1. MgPtCu2 (space group P4/mmm): r²SCAN cell volume per atom 13.5 Å3/atom
2. orthorhombic Ga4Pt2MgSr (space group Amm2): r²SCAN cell volume per atom 18.9 Å3/atom
3. MnCr2RuO8 (space group Cmmm): r²SCAN+U cell volume per atom 9.8 Å3/atom
4. Y2ScPt7P3 (space group I-4m2): r²SCAN cell volume per atom 17.0 Å3/atom
5. monoclinic Au2Ba8P (space group C2/m): r²SCAN cell volume per atom 50.3 Å3/atom
6. orthorhombic Al9Pd4Sc11 (space group Cmmm): r²SCAN cell volume per atom 18.9 Å3/atom
7. inverse perovskite InDy3N: r²SCAN cell volume per atom 22.0 Å3/atom; vs measured: volume = 21.92 Å³/atom (diffraction)
8. triclinic NbCrF6 (space group P-1): r²SCAN+U cell volume per atom 14.4 Å3/atom; vs measured: NbCrF6 (I4/mmm): volume = 16.22 Å³/atom (293 K, diffraction)
9. Ca2ZnMoN4 (space group Pmn21): r²SCAN cell volume per atom 15.0 Å3/atom
10. tetragonal SnNiLi2O4 (space group I-4m2): r²SCAN+U cell volume per atom 9.5 Å3/atom
11. orthorhombic Sc4CP2 (space group Pbam): r²SCAN cell volume per atom 17.9 Å3/atom
12. triclinic C13H17NO2Se (space group P-1): r²SCAN+rVV10 cell volume per atom 9.4 Å3/atom
13. C14H13N4O6V (space group P-1): r²SCAN+rVV10 cell volume per atom 9.6 Å3/atom
14. Fr4TiSe4 (space group I-42m): r²SCAN+rVV10 cell volume per atom 42.2 Å3/atom
15. Ir3ZnAl2 (space group P4/mmm): r²SCAN cell volume per atom 13.4 Å3/atom
16. monoclinic CaOBr2 (space group Cm): r²SCAN cell volume per atom 24.2 Å3/atom
17. tetragonal Al2Fe5V (space group I4/mmm): r²SCAN cell volume per atom 12.5 Å3/atom
18. monoclinic Ta2AmO7 (space group C2/m): r²SCAN cell volume per atom 12.1 Å3/atom
19. triclinic Ni4O9P2 (space group P-1): r²SCAN+U cell volume per atom 10.9 Å3/atom
20. Ti3Ni4Ga2 (space group P-3m1): r²SCAN cell volume per atom 12.8 Å3/atom
21. triclinic Pt2Pd7Fe2 (space group P-1): r²SCAN cell volume per atom 14.6 Å3/atom
22. tetragonal CdRb2SiTe4 (space group I-42m): r²SCAN+rVV10 cell volume per atom 34.6 Å3/atom
23. tetragonal ZnRu2Zr3 (space group P4/mmm): r²SCAN cell volume per atom 17.6 Å3/atom
24. Ca6PdSb2 (space group P-62m): r²SCAN+rVV10 cell volume per atom 29.7 Å3/atom